{"compound": "BaSi2", "space_group": "I4_1/amd", "method": "SCAN", "density of states within about 0.2 eV of the Fermi level [states/eV per atom]": 0.302}
{"compound": "ordered Mg0.5Zn0.5O", "space_group": "P4/mmm", "system": "-1% strain applied along the [110] axis", "method": "r2SCAN", "volume [Å³/atom]": 9.5}
{"compound": "Ti5Ag", "space_group": "Cmmm", "method": "EAM (force field)", "bulk modulus [GPa]": 99}
{"compound": "Mg4MnSe2Te3", "space_group": "Imm2", "method": "PBEsol", "remark": "not the ground state", "volume [Å³/atom]": 29.7}
{"compound": "NaKInGaF6", "space_group": "F-43m", "system": "[001], [110] shear strain component = +3%", "method": "rVV10", "calculated band gap [eV]": 3.93}
{"compound": "NaPt2Se3", "space_group": "R-3m", "method": "r2SCAN", "mean electron effective mass [m_e]": 0.31}
{"compound": "Ag3In2GaO6", "space_group": "C2/m", "method": "PBEsol+D3(BJ)", "remark": "doubtful: it includes the strain energy of another functional's geometry", "formation energy [eV/atom]": -1.16}
{"compound": "Ca2Zr2PbGeO10", "space_group": "P1", "method": "r2SCAN", "volume [Å³/atom]": 13.7}
{"compound": "OsAsSb", "space_group": "Pmn2_1", "method": "PET-OMat-S+D3(BJ) (machine-learned potential)", "remark": "without LO-TO splitting", "highest zone-center phonon frequency [cm-1]": 295}
{"compound": "Pt2Au3", "space_group": "R-3m", "system": "-1% (0001) biaxial strain", "method": "optB86b-vdW", "calculated band gap [eV]": 0.00}
{"compound": "ordered ZnS0.5Te0.5", "space_group": "P-4m2", "method": "PET-OMat-S (machine-learned potential)", "formation energy [eV/atom]": -0.59}
{"compound": "Zn3IrAu2", "space_group": "P4/mmm", "method": "r2SCAN+D3(BJ)-ATM", "density of states within about 0.2 eV of the Fermi level [states/eV per atom]": 0.222}
{"compound": "KMg2GaO4", "space_group": "I-42m", "method": "r2SCAN", "remark": "doubtful", "hole mass (harmonic mean over directions) [m_e]": 2.128}
{"compound": "ordered V3W0.5Mo0.5", "space_group": "P4/mmm", "method": "PBEsol", "lowest optical phonon at the zone centre (negative if imaginary) [cm⁻¹]": 127.8, "resistivity from phonons at 300 K (in the basal plane) [μΩ cm]": 13.96, "resistivity from phonons at 300 K (along c) [μΩ cm]": 14.02, "electron-phonon coupling constant λ": 0.795, "electrons' mean free path at 300 K [nm]": 3.455}
{"compound": "Sr2Sc3InO8", "space_group": "Cm", "method": "B3LYP", "calculated band gap [eV]": 5.07}
{"compound": "LiBO2", "space_group": "Cc", "method": "GW (G0W0@r2SCAN)", "calculated smallest direct gap [eV]": 8.140, "measured": "LiBO2 (P21/c): optical gap = 7.56 eV (vacuum-UV transmission cutoff)"}
{"compound": "Hf2TiFe6Sn3", "space_group": "Immm", "method": "PBEsol", "bulk modulus [GPa]": 200}
{"compound": "CsRbH2Cl4", "space_group": "I422", "method": "LAK", "formation energy [eV/atom]": -1.51}
{"compound": "Li2LaAlO4", "space_group": "I-42m", "system": "+1.6% (110) biaxial strain", "method": "PBE0", "calculated band gap [eV]": 7.20}
{"compound": "SiGe3S4Se4", "space_group": "Imm2", "method": "r2SCAN+D3(BJ)", "remark": "doubtful", "hole mass (harmonic mean over directions) [m_e]": 1.037}
{"compound": "Zr4CdSiC2", "space_group": "P-6m2", "method": "PBEsol", "elastic constant C33 [GPa]": 226.9, "elastic constant C44 [GPa]": 50.46, "Poisson's ratio (Hill average)": 0.291, "longitudinal speed of sound in a polycrystal [km/s]": 5.790, "transverse speed of sound in a polycrystal [km/s]": 3.144, "elastic Debye temperature [K]": 407.6}
{"compound": "Hf3Te2", "space_group": "I4/mmm", "system": "(001) biaxial strain, ε∥ = +1.5%, ε⊥ = 0", "method": "optB88-vdW", "calculated band gap [eV]": 0.00}
{"compound": "Cd2Zn2S3Se", "space_group": "R3m", "method": "HLE16", "calculated band gap [eV]": 2.59}
{"compound": "In2AlNAs2", "space_group": "P3m1", "method": "LDA", "lowest optical phonon at the zone centre (negative if imaginary) [cm⁻¹]": 38.09}